Simulation summary

Calculations on Cd$_3$BeS$_3$Te (R3m, #160) with HSE06 yield a heat of formation of -0.72 eV atom⁻¹.
With HSE06, we obtain for TiRuCu (I4mm, #107) an average DOS within approximately ±0.2 eV of the Fermi level of 0.655 states/eV per atom and an average v$_F$ of 3.251 10⁵ m/s.
Calculations on Rb$_2$TeO$_3$ (P321, #150) (-0.75% equibiaxial strain in (0001)) with HISS yield a softest optical mode frequency at q = 0 (negative if unstable) of 58.14 cm⁻¹.
With HISS, we obtain for Nb$_5$VIn$_2$ (I4/mmm, #139) a V/N of 18.0 Å³ per atom.
Calculations on In$_3$GaAsP$_3$ (R3m, #160) with HISS yield a V/N of 24.5 Å³ per atom.
With BEEF-vdW, we obtain for In$_4$GaPAs$_4$ (R3m, #160) a heat of formation of -0.23 eV atom⁻¹.
With HISS, we obtain for TiCoSi (P$\bar{6}$2m, #189) an average DOS within approximately ±0.2 eV of the Fermi level of 0.341 states/eV per atom.
Calculations on wurtzite CdS (P6$_3$mc, #186) with PET-OMAD-S (machine-learned potential) yield a V/N of 24.8 Å³ per atom. When it is measured, the volume is 25.12 Å³/atom (diffraction).
With PET-MAD-S 1.6 (machine-learned potential), we obtain for Zr$_2$P$_2$O (C2/m, #12) (-2% equibiaxial strain in (100)) a V/N of 18.4 Å³ per atom.
Calculations on TiPdSi (P-6m2) with r2SCAN yield a c-axis resistivity–mean free path product of 8.519 10⁻¹⁶ Ω m².
Calculations on CuAl7 (P4/mmm) with PET-OMAD-S (machine-learned potential) yield a heat of formation of -0.01 eV atom⁻¹.
Calculations on 1T-HfS2 (P-3m1) (at 1 GPa) with evGW0@r²SCAN yield a calculated energy band gap of 2.16 eV. In the lab, HfS2 (P-3m1) at ambient pressure shows a band gap of 2.0 eV (indirect).
With PBEsol, we obtain for Pd (R$\bar{3}$m, #166) a bulk modulus K of 204 GPa. Experiment gives Pd (fcc, Fm-3m) a bulk modulus of 190.9 GPa.
With LDA, we obtain for Ag$_2$PbGeCl$_6$ (R3, #146) (remark: doubtful: it includes the strain energy of another functional's geometry) a heat of formation of -0.83 eV atom⁻¹.
With HSE06, we obtain for Ag$_4$OSe (P4mm, #99) a m$_e$* of 0.23 m₀.
With HSE06, we obtain for LiCaIrH$_6$ (F$\bar{4}$3m, #216) a calculated energy band gap of 4.82 eV.
With r2SCAN, we obtain for SrCa$_2$Zn$_2$P$_4$ (C2/m, #12) a heat of formation of -0.99 eV atom⁻¹.
Calculations on YAgZn2 (Fm-3m) with PBEsol yield a heat of formation of -0.32 eV atom⁻¹.
Calculations on W3Cr5 (P4/mmm) (on the lattice of V3Cr5) with WC yield a calculated energy band gap of 0.00 eV.
With DD-RSH-CAM, we obtain for Mg$_3$BN$_3$ (P4/mmm, #123) (initialized in the P4/mmm phase) a calculated minimum vertical band gap of 2.103 eV.
Calculations on LiK2BiI6 (R3) with PBEsol+D3(BJ) yield a m$_e$* of 0.74 m₀.
With r2SCAN, we obtain for Pt$_3$Cu (I4/mmm, #139) (with the lattice vectors of Co$_3$Cu) (remark: without LO-TO splitting) a highest-frequency Γ mode without LO–TO splitting of 360 cm⁻¹.
With r²SCAN+rVV10, we obtain for InAl2P2Sb (I-4m2) a calculated minimum vertical band gap of 1.277 eV.
With vdW-DF2, we obtain for Ba$_2$SrRuO$_6$ (I4/m, #87) ((001) plane strained biaxially by -1.5%, remaining dimensions unchanged) (remark: not the ground state) an average DOS within approximately ±0.2 eV of the Fermi level of 0.494 states/eV per atom, a spin polarization near E$_F$ of 94.13 % and a highest spin moment of any atom of 1.195 μB.